Calculated properties

r2SCAN meta-GGA predicts that Hf3Ti3C4Bi2 (P3m1, trigonal) has a shear modulus μ of 84 GPa and a tensile modulus of 214 GPa.
DFT-LDA predicts that the (310) surface of zirconium nickel germanide (ZrNi4Ge2) (P4_2/mnm, tetragonal) (NSP calculation) has an E_surf of 2.26 J m-2.
HSE06 hybrid DFT predicts that LiCaCuZrF8 (I-4, tetragonal) has an average volume per atom of 12.3 Å3/atom.
HSE06 hybrid DFT gives Sr8Zn4Ta3SbO20F4 (P1, triclinic) a calculated minimum direct band gap of 5.36 eV.
r2SCAN meta-GGA gives the Rh-In-Sn compound RhInSn2 (Cmce, orthorhombic) an E_f of -0.28 eV per atom.
DFT (PBEsol) predicts that CaSc2O3F(130) (Cmcm, orthorhombic) has an E_surf of 1.00 J m-2.
r2SCAN+D4 predicts that GaTiTeSeSCl (P-3m1, trigonal) has an E_f of -1.09 eV per atom.
HSE06 hybrid DFT gives Na2Mg2NiAl22Ti2O41 (C2/m, monoclinic) a calculated minimum direct band gap of 4.14 eV.
r2SCAN meta-GGA predicts that H in an interstitial position in Zr-Ti-Al compound Zr2Ti19Al39 (Pmmm, orthorhombic) has an interstitial hydrogen binding energy of 1.04 eV, a partial atomic volume of a single added H atom of 0.2 Å3 and a change in total magnetic moment of the cell on adding one H atom of 0.25 μB.
r2SCAN meta-GGA predicts that double perovskite NaBa2OsO6 has a net magnetization of 0.10 μB per atom. When NaBa2OsO6 (Fm-3m) is measured, the saturation moment per atom is 0.02 μB (magnetization).
r2SCAN+U+rVV10 predicts that Tl16La16RhTi14VO64 (P4mm, tetragonal) has an E_f of -2.92 eV per atom.
HSE06 hybrid DFT predicts that NaLiNb2Te4 (Pnnm) has a calculated energy band gap of 0.88 eV.
r2SCAN meta-GGA predicts that lithium neodymium aluminum oxide (LiNd4AlO8) (Cmmm, orthorhombic) has a crystal density of 7.16 g/cm3 and a formation energy ΔEcp relative to the most competing phases of 7 meV atom⁻¹.
r2SCAN meta-GGA gives the (001) surface of barium silver oxide (BaAg2O4) (I4_1/a, tetragonal) an E_surf of 1.09 J m-2.
r2SCAN meta-GGA predicts that copper indium molybdenum oxide (CuInMo3O8) (P6_3mc, hexagonal) has an E_f of -1.85 eV per atom.
r2SCAN meta-GGA gives the Zr-Ag-Al compound ZrAg2Al5 (P4mm, tetragonal) a crystal density of 5.46 g/cm3, a formation energy ΔEcp relative to the most competing phases of 38 meV atom⁻¹, an E_coh of 3.92 eV per atom and a total density of states (TDOS) at EF of 0.38 per eV per atom.
r2SCAN meta-GGA predicts that NaCo4Al2Te2 (P4/mmm) has a net magnetization of 0.00 μB per atom.
r2SCAN+U+rVV10 gives Cs2Lu2Ti3O10 (C2/c) a calculated energy band gap of 2.77 eV.
r2SCANh predicts that SrCu2SiSe4 (C2) has an E_f of -0.90 eV per atom.
r2SCAN meta-GGA predicts that sodium niobium molybdenum oxide (Na3Nb3MoO12) (R-3, rhombohedral) has a shear modulus μ of 28 GPa and a tensile modulus of 73 GPa.
r2SCAN+rVV10 predicts that GdCd7Zn8GeTe7Se8 (R3m, rhombohedral) (remark: the magnetic order is undecided) has a net magnetization of 0.25 μB per atom.
r2SCAN+rVV10 gives Y4As2S3 (P-3m1, trigonal) a crystal density of 4.42 g/cm3, a formation energy ΔEcp relative to the most competing phases of 128 meV atom⁻¹ and an E_coh of 5.67 eV per atom.
r2SCAN meta-GGA gives magnesium palladium oxide (Mg2PdO4) (Imma, orthorhombic) an E_f of -1.94 eV per atom.
r2SCAN meta-GGA predicts that zirconium cobalt antimonide (Zr2CoSb2) (F-43m, cubic) has a shear modulus μ of 56 GPa and a tensile modulus of 145 GPa.
HSE06 hybrid DFT gives YSb3Se6 (P2_1/m, monoclinic) a calculated energy band gap of 1.01 eV.
r2SCAN+rVV10 predicts that La3AlBr3 (I4132) has an average volume per atom of 33.3 Å3/atom.
r2SCAN meta-GGA predicts that sodium tantalum nitride (NaTa3N4) (Pnnm, orthorhombic) (NSP calculation) has an E_f of -1.20 eV per atom.
DFT (PBEsol) predicts that molybdenum nitride (Mo4N3) (I4/mmm, tetragonal) has an average volume per atom of 10.8 Å3/atom.
r2SCAN meta-GGA predicts that Ni2InRuO6 (R3) has an E_f of -1.29 eV per atom.
r2SCAN+rVV10 gives AlAsS (Pbam) an average volume per atom of 22.7 Å3/atom.
r2SCAN meta-GGA predicts that SrLaYO4 (Pnma) has an E_f of -3.54 eV per atom.
r2SCAN+U predicts that Li2GaTi2IrO8 (P2_12_12_1, orthorhombic) has a net magnetization of 0.00 μB per atom.